Calculated properties

crystal; space group; case; functional; remark; E_vac − EF [eV]; measured
B1 scandium monosulfide; -; (110) surface, 9.1-Å-thick slab; optB86b-vdW; -; 3.26; -
tantalum disulfide; R-3m, #166; 2D sheet, 4 ML; PBE+D3(BJ); -; 5.08; TaS2 (P63/mmc): work function = 5.6 eV
manganese disulfide; Pa-3, #205; (001) surface, 5.5-Å-thick slab; LDA; doubtful; 5.01; -
aluminum; -; (001)-oriented film, with a thickness of about 10 Å; PBEsol; -; 4.34; -
BiGeSbTe4; -; neutral missing antimony atom in a sheet, 28-atom supercell; PBEsol; doubtful; 5.15; -
L10 iron palladium; P4/mmm, #123; (110) surface, 5.7-Å-thick slab; PBEsol; -; 4.76; -
hcp hafnium; P63/mmc, #194; (10-10) surface, 5.5-Å-thick slab; r2SCAN; -; 4.04; Hf (P63/mmc): work function = 3.9 eV (commercially pure, 0.2-3% Zr)
palladium niobium sulfide PdNb2S6; -; 2D sheet; PW91; -; 5.64; -